First-principles data

crystal & space group & functional & atomic volume [Å³/atom] & measured \\
\hline
BaBr$_{6}$Th & #51 & r²SCAN+rVV10 & 31 & - \\
BaFe2O4·H2O & Cm & r²SCAN+rVV10 & 12 & - \\
KNaSSe & #186 & r²SCAN+rVV10 & 28 & - \\
Hg$_{2}$Pb$_{5}$Pt$_{3}$Y$_{5}$ & #119 & DFT-r2SCAN & 26 & - \\
O$_{4}$SbThZr$_{2}$ & #123 & DFT-r2SCAN & 15 & - \\
RbSbSn & #44 & r²SCAN+rVV10 & 37 & - \\
Al$_{2}$O$_{4}$Pb & #40 & DFT-PBE & 15 & volume = 14.14 Å³/atom (diffraction) \\
Ca3Ir2Zn2Si4 & Immm & DFT-r2SCAN & 19 & - \\
Ca4MgO5 & C2/m & DFT-r2SCAN & 13 & - \\
O$_{6}$Sr$_{3}$Tm$_{2}$ & #167 & DFT-HSE06 & 16 & - \\
orthorhombic LaGaO3 & Pnma & DFT-HSE06 & 12 & volume = 11.78 Å³/atom (diffraction) \\
InLiSe$_{4}$Zn$_{2}$ & #121 & DFT-r2SCAN & 24 & - \\
Cl$_{2}$H$_{2}$N$_{2}$O$_{6}$ & #14 & r²SCAN+D4 & 14 & - \\
SrIBr & Pnma & vdW-DF3-opt2 & 33 & - \\
Co$_{2}$IO$_{6}$ & #102 & DFT-r2SCAN & 10 & - \\
Cs$_{3}$Sb$_{7}$ & #148 & r²SCAN+rVV10 & 44 & - \\